Calculated properties

[r2SCAN meta-GGA] AuFePt2(11-20) surface (R-3m, #166), 6.9 Å thick film: WF = 4.81 eV
[r²SCAN+D4+SOC] CuLaMgZn(1 1 0) surface (F-43m, #216), 7.3 Å thick film: average DOS within approximately ±0.2 eV of the Fermi level = 0.813 states/eV per atom
[HSE06 hybrid DFT] AlPtZr (P-62m, #189) (remark: doubtful: it includes the strain energy of another functional's geometry): enthalpy of formation = -1.21 eV per atom
[EAM (force field)] MgNi5 (Cmmm): Hill shear modulus = 30.68 GPa, VRH Young's modulus = 84.83 GPa, VRH Poisson's ratio = 0.382, vL (polycrystal) = 4.920 km/s, transverse sound velocity vt of the polycrystalline aggregate = 2.147 km/s, elastic-constant Debye temperature TD = 305.4 K
[r2SCAN meta-GGA] NbPtSe2Te2, sheet: average DOS within approximately ±0.4 eV of the Fermi level = 0.479 states/eV per atom
[DFT (PBEsol)] Ba3NiO4 (R-3c, #167), S incorporated on the O sublattice (S_{O}) (next to 6 Ba), 1 in every 16 substituted: energy of substitution = 2.21 eV
[DFT (PBEsol)] AlAs4BGa2(0 1 0) surface (Cm, #8), 5.7 Å thick film (remark: doubtful): WF = 5.12 eV
[r2SCAN meta-GGA] AsLa6Sb2Te3 (P-1, #2), neutral Te-on-Sb antisite (Te_{Sb}), 36-atom host supercell: average outward movement of the atoms coordinating the defect site = 0.042 Å, maximum displacement of a host atom from its unrelaxed position = 0.058 Å
[DFT-LDA] AsLa8S3Te4 (R-3m, #166): average DOS within approximately ±0.4 eV of the Fermi level = 0.408 states/eV per atom
[DFT (PBEsol)] NiRh8(1 1 0) surface (I4/mmm, #139), 22.5 Å thick film: average DOS within approximately ±0.2 eV of the Fermi level = 1.612 states/eV per atom
[LDA+U] NiBi2F8, sheet: electron affinity (EA) = 4.94 eV
[WC] AlCu2GaPd2Zr2 (P-4m2, #115), In incorporated on the Pd sublattice (In_{Pd}), 25% In-doped: average DOS within approximately ±0.4 eV of the Fermi level = 0.337 states/eV per atom
[N12] Ba2CuO6Te (C2/m, #12), neutral Te-site vacancy (V_{Te}) (site 1 of 2), 40-atom host supercell (remark: doubtful: the moment doesn't fit the electron count, so bands are partly filled on this k-mesh): total magnetization of the cell = 1.891 μ_B, maximum site-projected spin moment = 0.480 μ_B
[HSEsol] SrAlSiH (P3m1), (11-20) surface, 12.6 Å film: calculated minimum direct band gap = 1.520 eV
[MS1] BaCrCuTe3(0 1 0) surface (P2_1/m, #11), 10.5 Å thick film (remark: doubtful: it includes the strain energy of another functional's geometry): specific surface energy = 0.51 J/m^2
[vdW-DF2] HfZr3In4N8 (I4mm): average DOS within approximately ±0.4 eV of the Fermi level = 0.199 states/eV per atom
[PET-OMat-S (machine-learned potential)] Cs2AgNbS4 (Fddd): mean atomic volume = 34.4 A^3/atom [observed: volume = 32.21 Å³/atom (diffraction)]
[r2SCAN meta-GGA] In2Zr, (001) film, thickness ≈ 14 Å, Al substituted for the outermost In: WF = 3.94 eV
[DFT (PBEsol)] Al3HfZr12 (P4/mmm, #123), neutral Zr-site vacancy (V_{Zr}) (site 5 of 5), relative to the pure elements, supercell of 32 atoms: ΔEf = 2.31 eV
[vdW-DF-cx] Al6NbNi3Ta2 (Cm, #8), neutral Al-site vacancy (V_{Al}) (site 4 of 6), 36-atom host supercell: average DOS within approximately ±0.4 eV of the Fermi level = 0.682 states/eV per atom
[SOGGA] SrMg2PtIn (I4mm), (100) surface, 10.9 Å film: WF = 3.25 eV
[DFT (PBEsol)] AlPd2Sr(10-10) surface (R-3m, #166), 10.0 Å thick film (remark: doubtful): average DOS within approximately ±0.2 eV of the Fermi level = 0.500 states/eV per atom
[DFT (PBEsol)] Au4Cu5Ni (P4/mmm, #123): average DOS within approximately ±0.2 eV of the Fermi level = 0.359 states/eV per atom
[PET-OMat-S (machine-learned potential)] AgCrSe3Sn (Cmcm, #63): Hill shear modulus = 15.56 GPa, VRH Young's modulus = 41.57 GPa, VRH Poisson's ratio = 0.336, vL (polycrystal) = 3.276 km/s, transverse sound velocity vt of the polycrystalline aggregate = 1.630 km/s, elastic-constant Debye temperature TD = 187.9 K
[r²SCAN+SOC] Rh3V (P6_3/mmc, #194), neutral Rh-on-vanadium antisite (Rh_{V}), 24-atom supercell, V-rich conditions: ΔEf = 2.33 eV
[r2SCAN meta-GGA] AgAuCl6Cs2 (I4/mmm, #139): enthalpy of formation = -1.32 eV per atom
[PBEsol+DMFT] Au2MgMn (P4/mmm, #123), Zn incorporated on the Mn sublattice (Zn_{Mn}), 1 in every 8 substituted: largest long-lived d-shell local moment in the paramagnetic state = 3.773 μ_B, maximum instantaneous local moment of a d shell = 3.862 μ_B
[DFT (PBEsol)] Al6CoNi2Pt3 (C2/m, #12), Cd incorporated on the Al sublattice (Cd_{Al}) (next to 2 Co, 2 Ni and 4 Pt), 1 in every 12 substituted (remark: not the ground state): average DOS within approximately ±0.4 eV of the Fermi level = 0.438 states/eV per atom, spin polarization around the Fermi energy = -9.45 %, total magnetization of the cell = 1.823 μ_B, maximum site-projected spin moment = 0.833 μ_B
[HSE06 hybrid DFT] Ga4Sb2SnTe (I-42m, #121), P incorporated on the Te sublattice (P_{Te}), 1 in every 4 substituted: energy of substitution = 0.68 eV
[LAK] Ag2BeSe4Si (I-4, #82): hole effective mass (harmonic mean over directions) = 0.906 m_e, median optical transition energy = 5.825 eV
[r2SCAN meta-GGA] tin sesquiselenide(0 0 1) surface (Pnma, #62), 14.3 Å thick film: electron affinity (EA) = 4.69 eV
[MS-B86bl] AgAl2Ti(1 1 0) surface (P4mm, #99), 10.5 Å thick film: WF = 3.97 eV